DFT (PBEsol) run on rhombohedral In5Sb4As (No. 160), uniaxially strained by +1.5% along [0001] finished: average volume per atom = 33.6 Å³/atom
SevenNet-0 (machine-learned potential) run on monoclinic MoWV2Ti2 (No. 12) finished: average volume per atom = 16.1 Å³/atom
DFT (r2SCAN) run on hexagonal Al3Zr3C5 (No. 194) finished: average volume per atom = 12.2 Å³/atom
rSCAN run on iridium, at 10 GPa finished: average volume per atom = 13.8 Å³/atom; vs experimental value: Ir (Fm-3m) at ambient pressure: volume 14.15 Å³/atom (diffraction)
PET-MAD-S 1.6+D3(BJ) (machine-learned potential) run on 2H-WSe2 (P63/mmc), -2.25% biaxial strain in the (0001) plane finished: average volume per atom = 20.1 Å³/atom; vs experimental value: unstrained WSe2 (P63/mmc): volume 20.15 Å³/atom (diffraction)
DFT (PBEsol) run on rhombohedral Pb2NI (No. 166) finished: average volume per atom = 24.9 Å³/atom
DFT (LDA) run on HfSSe (P2/m) finished: average volume per atom = 22.0 Å³/atom
PW91 run on α-chromium (remark: doubtful) finished: average volume per atom = 11.5 Å³/atom; vs experimental value: volume 11.99 Å³/atom (diffraction)
SevenNet-l3i5 (machine-learned potential) run on Ti2CSi (R-3m) finished: average volume per atom = 13.0 Å³/atom
optB88-vdW run on β′-AgZn (Pm-3m) finished: average volume per atom = 15.9 Å³/atom; vs experimental value: volume 15.72 Å³/atom (diffraction)
PET-OMat-S (machine-learned potential) run on trigonal Ni4PtFe (No. 156), -1% (0001) biaxial strain finished: average volume per atom = 11.9 Å³/atom
rev-vdW-DF2 run on TiMoSe4 (P-3m1) finished: average volume per atom = 20.7 Å³/atom
r2SCAN+rVV10 run on MgZnSi2N4 (Pc), at 5 GPa finished: average volume per atom = 10.1 Å³/atom
BLYP+D3 run on NaMg4LaSb4 (P2/m) finished: average volume per atom = 28.8 Å³/atom
DFT (PBE) run on orthorhombic zinc silicon nitride, uniaxially strained by -1.5% along [010] finished: average volume per atom = 10.5 Å³/atom
SCAN run on fcc tantalum finished: average volume per atom = 18.1 Å³/atom; vs experimental value: Ta (P-421m): volume 18.44 Å³/atom (295 K, diffraction)
MACE-MPA-0 (machine-learned potential) run on hexagonal tin (No. 194) finished: average volume per atom = 35.7 Å³/atom; vs experimental value: Sn (I41/amd): volume 27.05 Å³/atom (diffraction)
DFT (PBEsol) run on NbTi3Ge4Si4 (C2) finished: average volume per atom = 14.8 Å³/atom
DFT (PBEsol) run on Li2RhGa (F-43m), -1.5% biaxial strain in the (001) plane finished: average volume per atom = 12.8 Å³/atom; vs experimental value: unstrained Li2RhGa (F-43m): volume 13.72 Å³/atom (diffraction)
revPBE run on B2 nickel monoaluminide (No. 221), +0.75% (001) biaxial strain finished: average volume per atom = 12.4 Å³/atom; vs experimental value: unstrained NiAl (Pm-3m): volume 11.96 Å³/atom (diffraction)
PBE+D3 run on Ge3Si (P3m1) finished: average volume per atom = 22.7 Å³/atom
optB88-vdW run on trigonal In2PSb (No. 156) finished: average volume per atom = 31.7 Å³/atom
DFT (PBEsol) run on tetragonal Al2ScLuO6 (No. 121) finished: average volume per atom = 9.5 Å³/atom
PET-OMAD-S+D3(BJ) (machine-learned potential) run on monoclinic In2SeS (No. 11) finished: average volume per atom = 22.6 Å³/atom